## trigonal copper(II) hexafluorozirconate [#147]
SevenNet-l3i5 (machine-learned potential) results
atomic volume: 16.4 Å³/atom

## tetragonal Ta$_{4}$RhSi [#97]
DFT (PBEsol) results
elastic stiffness coefficient c$_{33}$: 355.9 GPa
elastic stiffness coefficient c$_{44}$: 103.2 GPa
Poisson's ratio (Voigt–Reuss–Hill average): 0.327
polycrystalline longitudinal sound velocity: 4.949 km s⁻¹
polycrystalline shear wave velocity: 2.508 km s⁻¹
Debye temperature from elastic wave velocities: 330.0 K

## NaLaTa2O6 [Fm-3m]
SCAN results
E$_{f}$: -3.01 eV atom⁻¹

## tetragonal KPb$_{2}$F$_{5}$ [#139]
rev-vdW-DF2 results
E$_{f}$: -2.52 eV atom⁻¹

## monoclinic Au$_{4}$Ag$_{2}$Cd$_{3}$ [#12], -2.4% biaxial strain in the (010) plane
PBEsol+D3(BJ) results
calculated E$_{g}$: 0.00 eV

## hexagonal MgHf$_{5}$ [#189]
OFR2 results
atomic volume: 21.5 Å³/atom

## rhombohedral CsRb$_{2}$Ag$_{3}$As$_{2}$ [#166]
DD-RSH-CAM results
calculated direct band gap: 2.343 eV

## tetragonal Ta$_{4}$W$_{5}$ [#139]
r2SCAN meta-GGA results
elastic stiffness coefficient c$_{33}$: 426.8 GPa
elastic stiffness coefficient c$_{44}$: 78.24 GPa
Poisson's ratio (Voigt–Reuss–Hill average): 0.350
polycrystalline longitudinal sound velocity: 4.569 km s⁻¹
polycrystalline shear wave velocity: 2.194 km s⁻¹
Debye temperature from elastic wave velocities: 287.4 K

## cubic TaCoAgAl [#216]
SCAN results
remark: doubtful: it includes the strain energy of another functional's geometry
E$_{f}$: 0.02 eV atom⁻¹

## orthorhombic C$_{2}$H$_{6}$IN [#61]
PET-OMAD-S+D3(BJ) (machine-learned potential) results
remark: doubtful: it relaxed to a cell whose proportions differ from the given one's by over 8%
wavenumber of the lowest-lying optical phonon at the Brillouin zone centre (negative if imaginary): -57.11 cm^-1

## monoclinic Ba$_{4}$RhAu [#12]
SOGGA results
electronic density of states near the Fermi level (within about 0.2 eV): 0.494 states/eV per atom

## orthorhombic Ga$_{2}$B$_{4}$AsSb$_{5}$ [#25]
HSE06 hybrid DFT results
calculated E$_{g}$: 0.45 eV

## TiNb4Mo5 [P4/mmm]
r2SCAN meta-GGA results
E$_{f}$: -0.11 eV atom⁻¹

## Ba3Au2Zn2P4 [P-3m1]
DFT (PBEsol) results
atomic volume: 23.7 Å³/atom

## tetragonal Hf$_{2}$ZrTiO$_{8}$ [#121]
DFT (PBEsol) results
a-axis length: 4.996 angstrom
unit-cell parameter c: 10.34 angstrom
mass density: 8.034 g cm⁻³
average nearest-neighbor distance: 1.972 angstrom

## chalcopyrite zinc tin arsenide, +1.6% uniaxial strain along [110]
r2SCAN meta-GGA results
atomic volume: 25.5 Å³/atom
expt.: unstrained ZnSnAs2 (I-42d): volume 25.04 Å³/atom (diffraction)

## cubic MgV$_{3}$N [#221]
r2SCAN meta-GGA results
elastic stiffness coefficient c$_{44}$: 92.36 GPa
maximum local spin moment: 0.818 Bohr magnetons
Poisson's ratio (Voigt–Reuss–Hill average): 0.389

## monoclinic Cd$_{6}$S$_{2}$Se$_{3}$Te [#8]
MACE-MPA-0 (machine-learned potential) results
G$_{Hill}$: 13.65 GPa
Hill Young's modulus E$_{H}$: 36.84 GPa
Poisson's ratio (Voigt–Reuss–Hill average): 0.349
polycrystalline longitudinal sound velocity: 3.400 km s⁻¹
polycrystalline shear wave velocity: 1.637 km s⁻¹
Debye temperature from elastic wave velocities: 176.4 K

## monoclinic KOsOBr$_{4}$ [#12], -0.8% uniaxial strain along [001]
vdW-DF-cx results
electronic density of states near the Fermi level (within about 0.2 eV): 0.902 states/eV per atom

## Ag2AsPO6 [C2/m]
DFT (PBEsol) results
electron effective mass m*: 0.41 mₑ

## cubic Pt$_{7}$Al [#225]
EAM (force field) results
polycrystalline longitudinal sound velocity: 4.243 km s⁻¹
polycrystalline shear wave velocity: 1.791 km s⁻¹
Debye temperature from elastic wave velocities: 244.3 K

## tetragonal TaTiMoPd [#99]
BEEF-vdW results
electronic density of states near the Fermi level (within about 0.2 eV): 0.817 states/eV per atom
mean Fermi velocity ⟨v$_{F}$⟩: 3.410 10⁵ m/s

## monoclinic CoPt$_{2}$PdSi$_{4}$ [#6]
WC results
remark: doubtful: the average over energy may be far from the value at the Fermi level itself, and can even change the other way
electronic density of states near the Fermi level (within about 0.2 eV): 0.254 states/eV per atom

## tetragonal zirconium monosulfide [#129], -1.5% biaxial strain in the (110) plane
LAK results
electronic density of states near the Fermi level (within about 0.2 eV): 0.651 states/eV per atom
mean Fermi velocity ⟨v$_{F}$⟩: 4.366 10⁵ m/s
E(ε) − E(0): 6.920 meV/atom
⟨σ$_{∥}$⟩ (tension positive): -4.094 GPa